Calculated properties

Compound, Space group, experiment, Theory, Result
Heusler TmAg2In, -, volume = 20.24 Å³/atom (diffraction), PBE, volume per atom 21.0 A^3/atom
Ba2ZnN2, "I4/mmm, tetragonal", -, HSE06, theoretical band gap 1.34 eV
manganese phosphide, "P63/mmc, hexagonal", "MnP (MnP type, Pnma): saturation moment per atom = 0.65 μB (saturation magnetisation); MnP (Pnma): ordered moment = 1.29 μB (for Mn, roughly, in the ferromagnetic phase)", r2SCAN, highest magnetic moment on any atom 3.02 μB; magnetisation μ_0M 0.00 T; magnitude of the spin polarization at the Fermi level 0.0 %; energy of the lowest non-ferromagnetic order relative to the ferromagnetic state -36.6 meV per magnetic atom
BaSrSn4As4, "P-3m1, trigonal", -, r2SCAN with spin-orbit coupling, r2SCAN+SOC band gap 0.13 eV
Li11BiO8, P-3m1, -, r2SCAN, volume per atom 8.9 A^3/atom
Mn2TlAs2, I4/mmm, -, r2SCAN, volume per atom 22.3 A^3/atom
TlNb2CTe2, "P-3m1, trigonal", -, PBEsol, magnetic moment 0.00 μB/atom
palladium cobaltate delafossite, -, -, r2SCAN+U, magnetic moment 0.00 μB/atom
Sr2CmTaO6, "P21, monoclinic", -, r2SCAN, D_calc 7.92 g/cm3; energy above the lowest-energy combination of other phases 34 meV per atom; cohesive energy 6.55 eV per atom
BaNi2(PO4)2, R-3, volume = 11.91 Å³/atom (diffraction), r2SCAN, volume per atom 12.0 A^3/atom
PtBr2, C2/m, -, HSE06, theoretical band gap 1.64 eV
ErRhTe, "F-43m, cubic", -, PBE, ΔE_f -1.10 eV per atom
Mn(OH)3, Cc, Mn(OH)3 (amorphous): formation enthalpy = -212 kcal/mol (298 K), r2SCAN+rVV10, ΔE_f -1.43 eV per atom
K2NaFeO2, P4/nmm, -, r2SCAN, theoretical smallest valence-to-conduction band separation at the same k-point 1.61 eV
Na2RuNbO6, P21/c, -, r2SCAN+rVV10, volume per atom 11.2 A^3/atom
NaPdF6, R-3, -, r2SCAN+rVV10, reaction energy for F2 evolution 0.36 eV per molecule; mass loss as F2 in the first decomposition step 7.8 %
K2W3Mo3Se6, "P-6, hexagonal", -, r2SCAN with spin-orbit coupling, VB-edge spin splitting Δ_v from r2SCAN 5 meV; r²SCAN spin-splitting energy ΔE at the CBM 4 meV; valley splitting at the valence band maximum (r2SCAN) 5 meV
ThNiSn, "Pnma, orthorhombic", -, r2SCAN, modulus of rigidity (G) 45 GPa; modulus of elasticity 116 GPa
ZrOSe, "P4/nmm, tetragonal", -, r2SCAN, ΔE_f -2.61 eV per atom
NaCdSb, "F-43m, cubic", -, r2SCAN+rVV10, magnetic moment 0.00 μB/atom
TlAgF2, P4/mmm, -, HSE06, theoretical smallest valence-to-conduction band separation at the same k-point 3.29 eV
2H-barium manganite, "P63/mmc, hexagonal", volume = 13.54 Å³/atom (diffraction), r2SCAN+rVV10, volume per atom 13.3 A^3/atom
Fe3O2F4, "Amm2, orthorhombic", -, r2SCAN+U, highest magnetic moment on any atom 3.93 μB; magnetisation μ_0M 0.11 T; energy of the lowest non-ferromagnetic order relative to the ferromagnetic state -140 meV per magnetic atom
CaPtO3, R-3, -, r2SCAN+U, D_calc 7.38 g/cm3; energy above the lowest-energy combination of other phases 76 meV per atom